Compound  Symmetry  System  measured  Theory  Result
rhombohedral yttrium monoxide (YO)  R-3m  -  -  r2SCAN meta-GGA  net spin moment 0.00 μ_B/atom
cubic Fe₂₀Ge₃B₆  Fm-3m  elements: metals  -  r2SCAN meta-GGA  lowest antisite pair formation energy 0.45 eV
monoclinic Bi₁₁Ni₆Co₂Zr₂Er₉  C2  -  -  optB88-vdW  ΔH_f -0.65 eV atom⁻¹
monoclinic Mo₁₂Zr₆O₄₇Te  Cm  -  -  r²SCAN+rVV10  calculated E_g 1.69 eV
olivine-type calcium orthogermanate  -  -  -  r2SCAN meta-GGA  ΔH_f -2.80 eV atom⁻¹
NiPt  P63/mmc  -  NiPt (P4/mmm): formation enthalpy = -19 kJ/mol (298 K, calorimetry)  r2SCAN meta-GGA  ΔH_f -0.03 eV atom⁻¹
trigonal AlGeTe  P3m1  -  -  r²SCAN+rVV10  mean atomic volume 27.5 Å3/atom
tetragonal ordered In₀.₅Ga₀.₅N  P-4m2  temperature: 300  -  scattering in proportion to the density of states in r²SCAN with spin-orbit coupling  undoped Seebeck coefficient at room temperature (scattering rate proportional to the DOS) -259 uV/K